Simulation summary

Calculations on tetragonal CrErO<sub>4</sub> [I4<sub>1</sub>/amd, #141] with DFT (r2SCAN) yield a volume per atom of 12.8 Å³/atom. Experimentally, it has a volume of 12.89 Å³/atom (diffraction).

With DFT (r2SCAN), we obtain for tetragonal AlPt<sub>4</sub>La<sub>2</sub>Si<sub>3</sub> [P-4m2, #115] a volume per atom of 18.5 Å³/atom.

Calculations on DyAuTl2 [I4/mmm] with DFT (r2SCAN) yield a volume per atom of 24.1 Å³/atom.

With r2SCAN+rVV10, we obtain for tetragonal ordered ZnTe<sub>0.2</sub>Se<sub>0.8</sub> [I-4m2, #119] a volume per atom of 23.5 Å³/atom.

Calculations on orthorhombic BiSnPd<sub>2</sub> [Pmmn, #59] with r2SCAN+rVV10 yield a volume per atom of 21.0 Å³/atom.

Calculations on Ni5SnAs2 [Cmcm] with DFT (r2SCAN) yield a volume per atom of 13.0 Å³/atom.

Calculations on tetragonal Nb<sub>4</sub>SrO<sub>6</sub> [P4/mmm, #123] with DFT (r2SCAN) yield a volume per atom of 12.8 Å³/atom.

With DFT (r2SCAN), we obtain for orthorhombic Co<sub>2</sub>Sc<sub>3</sub>Ge<sub>3</sub> [Cmcm, #63] a volume per atom of 16.5 Å³/atom. As measured, it has a volume of 16.76 Å³/atom (diffraction).